1. CoNi2RhAl4 (space group Fmm2): LDA computed VBM–CBM gap 0.00 eV
2. W3MoTe8 (space group P-6m2), +2.4% uniaxial strain along [11-20]: rev-vdW-DF2 computed VBM–CBM gap 0.72 eV
3. zinc blende magnesium telluride: HSE06 computed VBM–CBM gap 3.10 eV; vs experiment: band gap 3.6 eV
4. rock-salt BaSe (space group Fm-3m), -0.75% biaxial strain in the (001) plane: HSE06@PBE computed VBM–CBM gap 2.69 eV; vs experiment: unstrained BaSe (Fm-3m): band gap 3.7 eV
5. SbB7N8 (space group Pmm2), in the unit cell of AlB7N8: r²SCAN+rVV10 computed VBM–CBM gap 0.00 eV
6. ordered Ga0.5Al0.5N (space group P3m1): r²SCAN+rVV10 computed VBM–CBM gap 3.38 eV
7. Al4SbAs3 (space group P-43m), -0.75% biaxial strain in the (001) plane: HSE06@PBE computed VBM–CBM gap 1.31 eV
8. In3AsSb2 (space group Imm2), +0.75% biaxial strain in the (001) plane: HSE06 computed VBM–CBM gap 0.24 eV
9. ordered Ga1.5Al0.5BN3 (space group Cm): HSE06@PBE computed VBM–CBM gap 4.22 eV
10. tungstic oxide (WO3) (space group P-421m): PBEsol computed VBM–CBM gap 1.12 eV; vs experiment: WO3 (γ, monoclinic I): band gap 2.6 eV (298 K)
11. Sc2In3AlN6 (space group Cm), -3.6% biaxial strain in the (001) plane: LDA computed VBM–CBM gap 1.30 eV
12. TiGeO4 (space group Cmmm), 7.5 GPa: GLLB-SC computed VBM–CBM gap 3.27 eV